DFT results

According to r2SCAN+rVV10, NbRuN (P4/nmm) has a volume of 12.1 Å³ per atom.

At the PET-MAD-S 1.6 (machine-learned potential) level, Mg₃RuPd₂InGa₂ (Amm2) shows a volume of 16.8 Å³ per atom.

According to r2SCAN meta-GGA, In₅SnSb₂AsTe (P1) (+3% biaxial strain in the (001) plane) has a volume of 35.5 Å³ per atom.

According to r2SCAN+D3(BJ), C₁₄H₁₆Cl₂N₂O₆ (P1̄) (-2.4% biaxial strain in the (100) plane) has a volume of 9.1 Å³ per atom. Measurements on unstrained C14H16Cl2N2O6 (P-1) find a volume of 9.91 Å³/atom (180 K, diffraction).

At the PET-MAD-S 1.6 (machine-learned potential) level, Sc2S2Te (Immm) (-1.5% biaxial strain in the (001) plane) shows a volume of 24.9 Å³ per atom.

At the rev-vdW-DF2 level, HfVTi3S10 (P3m1) shows a volume of 19.0 Å³ per atom.

According to EAM (force field), gold (Au) (Fm3̄m) (+0.75% biaxial strain in the (111) plane) has a volume of 17.1 Å³ per atom. As measured, unstrained Au (Fm-3m) has a volume of 16.96 Å³/atom (diffraction).

According to SevenNet-l3i5 (machine-learned potential), Fe4CoGa5 (P4/mmm) has a volume of 12.3 Å³ per atom.

At the SCAN level, L10 NbIr (-1% uniaxial strain along [001]) shows a volume of 15.4 Å³ per atom. In experiments on unstrained NbIr (P4/mmm), the volume is 15.67 Å³/atom (diffraction).

At the DFT (PBEsol) level, Nb2SeS (Cm) (-1% biaxial strain in the (001) plane) shows a volume of 16.1 Å³ per atom.

According to PET-MAD-S 1.6 (machine-learned potential), MgCd₄Zn₃S₈ (P3m1) has a volume of 22.8 Å³ per atom.

According to r2SCAN meta-GGA, BaBi (P6̄m2) has a volume of 46.1 Å³ per atom.

At the HSE06+D3 level, beta-tellurium(IV) oxide (Pbca) shows a volume of 15.7 Å³ per atom. In experiments on it, the volume is 15.36 Å³/atom (diffraction).

According to DFT (PBEsol), Ba2SrRuS6 (I4/m) has a volume of 24.1 Å³ per atom.

According to r2SCAN meta-GGA, Sc₄Co₂NiZn (R3̄m) (+3% uniaxial strain along [1-100]) has a volume of 16.1 Å³ per atom.

At the r2SCAN meta-GGA level, Hf₅CrCo₄ (P4/mmm) shows a volume of 16.2 Å³ per atom.

At the DFT (PBEsol) level, Mg₂Au₂Ga (Immm) shows a volume of 18.6 Å³ per atom.

According to SevenNet-l3i5 (machine-learned potential), URh₂Si₂ (Fmmm) (+1.5% biaxial strain in the (110) plane) has a volume of 16.6 Å³ per atom. Experiment gives unstrained URh2Si2 (I4/mmm) a volume of 16.10 Å³/atom (diffraction).

At the DFT (PBEsol) level, Sr₃Cu₂Fe₂O₅Se₂ (I4/mmm) shows a volume of 14.4 Å³ per atom.

According to DFT (PBEsol), V5Ir (Cmmm) (at 6 GPa) has a volume of 12.7 Å³ per atom.

According to DFT (PBEsol), Ta2Sb2SO (P-1) has a volume of 19.7 Å³ per atom.

At the DFT-LDA level, HfPd2In (P4/mmm) (-1.5% uniaxial strain along [100]) shows a volume of 17.2 Å³ per atom.

At the PET-OMat-S (machine-learned potential) level, KAgCl3 (R-3c) (+1.6% biaxial strain in the (0001) plane) shows a volume of 26.8 Å³ per atom.

At the rev-vdW-DF2 level, W₃ZrS₇Te (P3m1) shows a volume of 19.8 Å³ per atom.

According to HSE06 hybrid DFT, Cs₄KCuO₂S (P4/mmm) has a volume of 34.0 Å³ per atom.

According to DFT-LDA, rock-salt aluminium nitride (-2% uniaxial strain along [110]) has a volume of 7.9 Å³ per atom. In experiments on unstrained AlN (P63mc), the volume is 10.43 Å³/atom (diffraction).

At the r2SCAN-L level, Ru2B3 (P63/mmc) (at 15 GPa) shows a volume of 9.0 Å³ per atom. In experiments on Ru2B3 (P63/mmc) at ambient pressure, the volume is 9.36 Å³/atom (diffraction).

According to SevenNet-l3i5 (machine-learned potential), Rh₃Pt₂ (R3̄m) has a volume of 14.8 Å³ per atom.

At the MACE-MPA-0 (machine-learned potential) level, PtInSi (P4/nmm) shows a volume of 19.1 Å³ per atom.

At the DFT (PBEsol) level, SiTe2 (I4/mcm) (at 4.5 GPa) shows a volume of 23.1 Å³ per atom.

At the HSE06 hybrid DFT level, NbAlF₃ (Pm3̄m) shows a volume of 15.4 Å³ per atom.

At the r2SCAN+D3(BJ) level, YPd₂Tl₃ (P6/mmm) shows a volume of 22.3 Å³ per atom.